DFT results

When SnTi₃CGe₃ (No. 156) is calculated with DFT-HSE06 (remark: without LO-TO splitting), the top zone-centre optical mode is 737 cm⁻¹.

When Ga2Al2N3As (P3m1) (+2% biaxial strain in the (0001) plane) is calculated with PET-MAD-S 1.6 (machine-learned potential) (remark: without LO-TO splitting), the top zone-centre optical mode is 714 cm⁻¹.

When BaSnF₆ (No. 225) ((001) biaxial strain, ε∥ = +1.6%, ε⊥ = 0) is calculated with PBEsol+D3 (remark: without LO-TO splitting), the top zone-centre optical mode is 561 cm⁻¹.

When Ru (No. 166) is calculated with SOGGA (remark: without LO-TO splitting), the top zone-centre optical mode is 277 cm⁻¹.

We ran DFT (LDA) on MgSiO3 (P21/m) (remark: without LO-TO splitting) and found that its top zone-centre optical mode is 1035 cm⁻¹. In the lab, MgSiO3 (R-3) shows a highest zone-centre phonon of 802 cm⁻¹ (powder, 293 K, Raman spectroscopy).

We ran DFT-PBEsol on MgNiCu (No. 74) (remark: without LO-TO splitting) and found that its top zone-centre optical mode is 338 cm⁻¹.

When RhZn (Pm-3m) (on the lattice of RhAl) is calculated with DFT-PBEsol (remark: without LO-TO splitting), the top zone-centre optical mode is 235 cm⁻¹.

We ran MACE-MPA-0 (machine-learned potential) on Cu₂Ag₃ (No. 12) (remark: without LO-TO splitting) and found that its top zone-centre optical mode is 164 cm⁻¹.